First-principles data

Compound, Space group, Case, Method, Remark, Result, experimental value
MgBi2O6, P-31m, -, rSCAN, -, calculated E_gap 0.77 eV, "MgBi2O6 (trirutile, P42/mnm): band gap = 1.66 eV (powder, UV-Vis diffuse reflectance)"
BiNiV, P6_3/mmc, -, PBEsol, not the ground state, "calculated density 11.20 g/cm^3; ⟨d_NN⟩ 2.631 angstrom; lattice constant a 4.457 angstrom; cell parameter along the c axis 5.494 angstrom; ⟨d_NN⟩ (Bi site, 9-fold coordination) 2.765 angstrom", -
Ga2SbPAs2, P3m1, -, r2SCAN, -, E_f -0.18 eV atom⁻¹, -
DyCsO2, R-3m, -, PBEsol+SOC, -, largest atomic spin magnetic moment 4.728 Bohr magnetons, -
PtTaHf2Si4, Pmm2, -, r2SCAN, -, "calculated density 10.83 g/cm^3; ⟨d_NN⟩ 2.563 angstrom; lattice constant a 3.847 angstrom; unit cell dimension b 6.904 angstrom; cell parameter along the c axis 4.878 angstrom; ⟨d_NN⟩ (Pt site, 6-fold coordination) 2.496 angstrom", -
NbTaHf5C3, P3m1, -, r2SCAN, -, E_f -0.53 eV atom⁻¹, -
RhCoRu6Sc8, Cmmm, under uniaxial strain of +4.5% in the [010] direction, PET-OMAD-S (machine-learned potential), -, average volume per atom 16.0 Å3/atom, -
SiO2, P2_12_12_1, under biaxial strain of -0.5% in the (001) plane, MACE-MPA-0 (machine-learned potential), -, average volume per atom 15.4 Å3/atom, unstrained SiO2 (P212121): volume = 15.57 Å³/atom (diffraction)
Fe3Ta2Ti, P4/mmm, -, PBEsol, -, min. optical phonon freq. at Γ (imag. as negative) 78.20 cm-1, -
Pd2Ni2Co, I4/mmm, -, MACE-MPA-0 (machine-learned potential), -, polycrystalline shear modulus in the Voigt-Reuss-Hill approximation 76.67 GPa; Young's modulus (Voigt–Reuss–Hill average) 202.6 GPa; C11 298.1 GPa; C12 98.48 GPa; C13 164.0 GPa; C33 250.0 GPa, -
delafossite GaAgO2, R-3m, -, DSH, -, calculated E_gap 2.49 eV, "band gap = 2.5 eV (3-layer polytype, powder, diffuse reflectance)"
Ni2SbPO8, Imm2, -, SevenNet-0 (machine-learned potential), without LO-TO splitting, highest optical phonon frequency at Γ 812 cm-1, -